Simulation summary

| Formula | Symmetry | Case | Theory | Result | observed |
|---|---|---|---|---|---|
| Be35ReO36 | P3m1 | - | r²SCAN | max. atomic moment 2.00 μB; saturation magnetization 0.11 T | - |
| Mg4ZrN4 | P-1 | (10-1) surface | r²SCAN | ionization potential (IP) 4.18 eV | - |
| Ca2ZrO4 | Pbam | - | PBEsol ΔSCF, scaled to measurement | estimated E_abs (Ce³⁺, lowest 4f→5d) 2.80 eV | - |
| Hf3V2Ge3 | P63/mcm, No. 193 | - | r²SCAN | formation energy -0.69 eV per atom | - |
| Mg5Zn6 | P3m1, No. 156 | - | r²SCAN | magnetization M 0.00 μB/atom | - |
| Pt6Si5 | P21/m, No. 11 | (10-1) surface | RPBE | E_surf 1.26 J m⁻² | - |
| PbGe4Te4Se | R3m, No. 160 | - | HSE | theoretical minimum direct band gap 0.92 eV; theoretical electronic band gap E_g with SOC included 0.61 eV | - |
| L21 Ni2ZrAl | - | - | r²SCAN | shear modulus μ 36 GPa; tensile modulus 100 GPa | - |
| RuSeS | P213 | (100) surface | HSE06, as a correction to r2SCAN+rVV10 | ionization potential from the HSE06 hybrid functional 5.92 eV; EA (HSE06, most stable surface) 4.34 eV | - |
| UNiZn | P-62m | (11-21) surface | RPBE | RPBE adsorption energy of H -0.04 eV | - |
| CaHf15O31 | P1 | - | HSE | theoretical band gap 4.90 eV | - |
| Ag17CuIn9Al9O36 | P3m1 | - | r2SCANh | average volume per atom 12.7 A^3/atom | - |
| Tb3Cu4Ge4 | Immm | (121) surface | r²SCAN | E_surf 1.29 J m⁻² | - |
| Mg2In2Te5 | P-3m1, No. 164 | - | r2SCANh | magnetization M 0.00 μB/atom | - |
| La2BiCuS5 | Pnma, No. 62 | - | r²SCAN | formation energy -1.59 eV per atom | - |
| Zr6AlTe2 | P-62m, No. 189 | - | r²SCAN | ρ 6.92 g/cc; decomposition energy ΔE_d (compound minus competing phases) 5 meV per atom; cohesive energy per atom 5.33 eV per atom; D(E_F) 0.76 per eV per atom | - |
| NiIr3Si2 | P21/m | - | r²SCAN | mean formation energy of a set of vacancies 0.86 eV | - |
| TiGeO3 | I4/m, No. 87 | - | HSE | magnetization M 0.00 μB/atom | - |
| CaMg2As2 | P-3m1, No. 164 | - | HSE | theoretical band gap 1.89 eV | - |
| YSb7(PO4)8 | Cm, No. 8 | - | rev-vdW-DF2 | ρ 4.37 g/cc; decomposition energy ΔE_d (compound minus competing phases) 16 meV per atom | - |
| β-ZrSb2 | - | - | r²SCAN | bulk modulus B 91 GPa | - |
| Ti16Ge4BN7 | Pm, No. 6 | spin-restricted | r²SCAN | ρ 5.53 g/cc; cohesive energy per atom 5.96 eV per atom; D(E_F) 0.438 per eV per atom | - |
| GeSe2 | Fdd2 | In on Ge's site | the study of a defect (r2SCAN+rVV10, against HSE06's band edges, with one trapped carrier's self-interaction removed) | defect formation enthalpy at mid-gap E_F under the growth conditions most favourable to the defect 0.49 eV | - |
| moganite (SiO2) | C2/c | - | HSE | theoretical band gap 7.90 eV | SiO2 (amorphous, fused silica): band gap 9.0 eV (298 K) |